| formula | symmetry | case | method | atomic volume [Å^3/atom] | experiment |
|---|---|---|---|---|---|
| PtAu<sub>2</sub> | C2/m | -1.2% axial strain in the [100] direction | DFT-HSE06 | 16.7 | - |
| InGaS3 | Cmc21 | - | r²SCAN+D3(BJ) | 22.3 | - |
| B<sub>4</sub>AsSb<sub>3</sub> | I-42m | - | DFT-PBEsol | 16.8 | - |
| BaB<sub>2</sub>GeO<sub>6</sub> | R-3 | +1.5% axial strain in the [0001] direction | MACE-MPA-0 (machine-learned potential) | 12.2 | - |
| CuZn<sub>3</sub>Te<sub>4</sub> | P-43m | (110) biaxial strain, ε = +2% | DFT-r2SCAN | 28.1 | - |
| PbGe5 | Imm2 | - | DFT (LDA) | 24.1 | - |
| Y2B2O4SeS | Cm | - | optB88-vdW | 18.9 | - |
| SrNbO<sub>3</sub> | R-3c | - | DFT-r2SCAN | 13.1 | SrNbO3 (Pnma): volume 13.07 Å³/atom (diffraction) |